{"formula": "NbInBa₂O₆", "sg": "P4/mmm, #123", "case": "pressure: 6 GPa", "xc": "PET-OMat-S (machine-learned potential)", "volume [Å3/atom]": 14.4}
{"formula": "ordered InP₀.₃₇₅As₀.₆₂₅", "sg": "Pm, #6", "case": "(001) plane strained biaxially by -1%", "xc": "GFN1-xTB (tight binding)", "volume [Å3/atom]": 27.2}
{"formula": "ordered Zr₀.₅Ti₀.₅N", "sg": "C2/m, #12", "case": "-3% uniaxial deformation along [001]", "xc": "DFT-PBEsol", "volume [Å3/atom]": 10.5}
{"formula": "GaAuS₂", "sg": "R-3m, #166", "xc": "DFT-PBEsol", "volume [Å3/atom]": 19.8}
{"formula": "BaSO₃", "sg": "P2₁/m, #11", "xc": "DFT-PBEsol", "volume [Å3/atom]": 15.9}
{"formula": "TaLuO₄", "sg": "P2/c, #13", "xc": "DFT-PBE", "volume [Å3/atom]": 12.6, "experimental value": "volume = 11.92 Å³/atom (diffraction)"}
{"formula": "ordered AlSb₀.₂₅P₀.₇₅", "sg": "P-43m, #215", "xc": "DFT-PBEsol", "volume [Å3/atom]": 22.5}
{"formula": "Ni₂PtMn", "sg": "Pmm2, #25", "case": "(001) plane strained biaxially by -2%", "xc": "DFT-PBEsol", "volume [Å3/atom]": 12.0}
{"formula": "Ti₂ZnCaO₆", "sg": "P4/mmm, #123", "xc": "rigid-ion Morse (force field)", "volume [Å3/atom]": 11.3}
{"formula": "ordered Sn₀.₅Si₂.₅N₄", "sg": "R-3m, #166", "xc": "DFT-PBEsol", "volume [Å3/atom]": 9.1}
{"formula": "Al₂NiTi₃Hf₃", "sg": "Amm2, #38", "xc": "DFT-PBEsol", "volume [Å3/atom]": 17.5}
{"formula": "NbP", "sg": "P6₃/mmc, #194", "case": "starting model isostructural with NiAs", "xc": "DFT (LDA)", "volume [Å3/atom]": 15.5}
{"formula": "ordered Ga₀.₂Al₀.₈P", "sg": "I-4, #82", "xc": "PET-OMAD-S+D3(BJ) (machine-learned potential)", "volume [Å3/atom]": 19.9}
{"formula": "Zr₅CN₄", "sg": "R-3m, #166", "case": "pressure: 6 GPa", "xc": "PET-OMat-S (machine-learned potential)", "volume [Å3/atom]": 12.0}
{"formula": "wurtzite ZnO", "sg": "P63mc", "xc": "PBE+D3(BJ)", "volume [Å3/atom]": 12.1, "experimental value": "volume = 11.90 Å³/atom (298 K, diffraction)"}
{"formula": "BaSnS2", "sg": "P21/c", "xc": "DFT (LDA)", "volume [Å3/atom]": 27.3, "experimental value": "volume = 28.57 Å³/atom (diffraction)"}